Simulation summary

## TaW₃ in No. 10, in the W₃Mo lattice
GGA-PBE results
calculated band gap: 0.00 eV

## rock-salt ZrN in Fm-3m
r²SCAN results
DOS within ~0.4 eV of EF: 0.313 states/eV per atom
Hill-averaged shear modulus GH: 158.6 GPa
VRH Young's modulus: 396.1 GPa
stiffness matrix element C11: 472.4 GPa
stiffness matrix element C12: 204.5 GPa
stiffness matrix element C13: 114.9 GPa
measured: shear modulus 157 GPa (cubic rocksalt), Young's modulus 510 GPa (fcc), C11 471 GPa (295 K, neutron scattering), C12 88 GPa (rock salt)

## Be₂CaGe₂ in No. 129
r²SCAN results
DOS within ~0.2 eV of EF: 0.121 states/eV per atom

## HgZnSTe in No. 156
HSE results
calculated minimum direct band gap: 0.499 eV

## cubic ZrO₂, at 7.5 GPa
GGA-PBE results
average electron effective mass: 0.78 m_e

## In₄Mn in No. 229
GGA-PBE results
net spin moment: 0.00 μB per atom

## BaSrHfZrO6 in Pmmm
GGA-PBEsol results
calculated minimum direct band gap: 3.424 eV

## SnSiO4 in Pc, +3% uniaxial strain along [010]
GGA-PBEsol results
average volume per atom: 17.6 Å³ per atom

## Mg₂AsI in No. 160, (0001)-plane biaxial strain: -3%
HSE06@PBE results
calculated minimum direct band gap: 1.534 eV

## Bi₃La₂Ba₃ in No. 115
PBE+D3(BJ) results
remark: doubtful: it includes the strain energy of another functional's geometry
heat of formation: -0.59 eV atom⁻¹

## Au₃AgO₂ in No. 166
HSE06@PBE results
calculated minimum direct band gap: 1.938 eV

## Zn₂Ta in No. 227
GGA-PBE results
remark: without LO-TO splitting
highest optical phonon frequency at Γ: 330 cm-1

## double perovskite FeCrLa₂O₆ in No. 148
GGA-PBE results
remark: not the ground state
average volume per atom: 12.2 Å³ per atom

## cubic perovskite NbSrO₃, (001)-plane biaxial strain: -1.2%
GGA-PBE results
remark: doubtful
strain-induced change in total energy: 4.562 meV atom⁻¹

## Al₅PtCo₂Ru₂ in No. 99
GGA-PBE results
heat of formation: -0.70 eV atom⁻¹

## rhombohedral TiBaO₃, ε_[0001] = +1.6%, uniaxial
GW (G0W0 from LDA) results
calculated minimum direct band gap: 4.512 eV
measured: unstrained TiBaO3 (P4mm): smallest direct gap 3.05 eV (298 K, optical absorption)